Simulation summary

r²SCAN+U run on Sr2MoO4 [Immm] finished: volume = 14.3 Å³/atom
Boltzmann equation in PET-MAD, on a structure that the potential relaxed and DFT didn't, with Ge's mass set to 118.7 run on orthorhombic Sn2GeTeSe2 [Pnma, no. 62], temperature: 300, mass of: Ge, mass: 118.7 finished: mean lattice thermal conductivity at 300 K by the Boltzmann equation in a learned potential, with one element's mass changed = 1.54 W/(m K), lattice thermal conductivity in its best direction at 300 K by the Boltzmann equation in a learned potential, with one element's mass changed = 3.24 W/(m K), lattice thermal conductivity in its worst direction at 300 K by the Boltzmann equation in a learned potential, with one element's mass changed = 0.38 W/(m K), ratio of the best direction's lattice thermal conductivity to the worst's at 300 K by the Boltzmann equation in a learned potential, with one element's mass changed = 8.42, mean lattice thermal conductivity with one isotope of each element at 300 K by the Boltzmann equation in a learned potential, with one element's mass changed = 1.57 W/(m K), mean width of the phonons, as a share of their frequency, at 300 K by the Boltzmann equation in a learned potential, with one element's mass changed = 1.71 %
Boltzmann equation in PET-MAD, on a structure that the potential relaxed and DFT didn't run on trigonal LiGaAs [P-3m1, no. 164], temperature: 300 finished: share of the lattice thermal conductivity that is tunnelling between modes at 300 K by the Boltzmann equation in a learned potential = 1.54 %, share of the heat-carrying phonons' scattering that is by four-phonon collisions at 300 K by the Boltzmann equation in a learned potential = 7.1 %, free path beyond which half of the heat is carried at 300 K by the Boltzmann equation in a learned potential = 78.0 nm, lattice thermal conductivity along a at 300 K by the Boltzmann equation in a learned potential = 8.86 W/(m K), lattice thermal conductivity along b at 300 K by the Boltzmann equation in a learned potential = 8.86 W/(m K), lattice thermal conductivity along c at 300 K by the Boltzmann equation in a learned potential = 8.64 W/(m K)
r²SCAN+U run on triclinic TiV2O7 [P1, no. 1] finished: calculated band gap = 1.20 eV
linear response in r²SCAN run on rhombohedral LiBeSc2Ti4N7 [R3m, no. 160] finished: electron-phonon coupling λ = 0.72
DFT-PBEsol run on tetragonal La4Bi2Sb [I-42d, no. 122] finished: volume = 32.4 Å³/atom
HSE06+D3 run on AsCl2F [Pnma] finished: calculated band gap = 5.44 eV
DFT-r2SCAN run on Ti3NbMoC5 [R3m] finished: net magnetic moment = 0.00 μB/atom
r²SCAN+U run on NaNiO2 [Pmmn] finished: largest atomic moment = 0.96 μB, magnetisation = 0.00 T, lead of parallel spins over the best other order = -58 meV per magnetic atom; vs experiment: NaNiO2 (monoclinic Jahn-Teller distorted layered structure, C2/m): ordered moment = 1 μB (powder, for Ni, neutron diffraction)
Boltzmann equation in r²SCAN run on Gd3PS3 [Pm-3m], temperature: 300 (remark: without scattering by spins) finished: mean lattice thermal conductivity in r2SCAN at 300 K = 6 W/(m K), lattice thermal conductivity in its worst direction at 300 K by the Boltzmann equation in r2SCAN = 6.03 W/(m K), ratio of the best direction's lattice thermal conductivity to the worst's at 300 K by the Boltzmann equation in r2SCAN = 1.00
DFT-r2SCAN run on cubic Sr4MgPd [F-43m, no. 216], wavelength: 633, thickness: 10 finished: least plasma energy over polarisations = 1.84 eV, ratio of the second-greatest to the greatest of the three principal plasma energies = 1, reflectance at 633 nm = 65 %, plasmonic quality −ε1/ε2 at 633 nm = 0.95, lightness L* = 82, redness a* = -1
DFT-r2SCAN run on zincblende AlSb finished: shear modulus = 33 GPa, Young's modulus = 82 GPa; vs experiment: shear modulus = 33 GPa (polycrystal, 298 K), Young's modulus = 83 GPa (polycrystal, 298 K)
DFT-r2SCAN run on orthorhombic ScAlTiO5 [Pnma, no. 62], temperature: 300 finished: lattice thermal conductivity in its best direction at 300 K by the Boltzmann equation in r2SCAN = 9.61 W/(m K), mean lattice thermal conductivity with one isotope of each element at 300 K by the Boltzmann equation in r2SCAN = 9.09 W/(m K), share of the heat-carrying phonons' scattering that is by four-phonon collisions at 300 K by the Boltzmann equation in r2SCAN = 8.0 %, free path beyond which half of the heat is carried at 300 K by the Boltzmann equation in r2SCAN = 59.8 nm, lattice thermal conductivity along a at 300 K by the Boltzmann equation in r2SCAN = 8.90 W/(m K), lattice thermal conductivity along b at 300 K by the Boltzmann equation in r2SCAN = 9.61 W/(m K)
DFT-r2SCAN run on orthorhombic YTcRu (0 0 1) [Imma, no. 74] finished: work function = 3.81 eV
r²SCAN+rVV10 run on Hf4Be2GeSiTe2 [Pmm2] finished: density = 10.09 g/cm³, energy above competing phases = 7 meV/atom, cohesive energy = 5.59 eV/atom, states at Fermi level = 0.16 per eV per atom
DFT-r2SCAN run on cubic Ca3SnTe4 (1 1 0) [Pm-3m, no. 221] finished: surface energy = 0.44 J/m2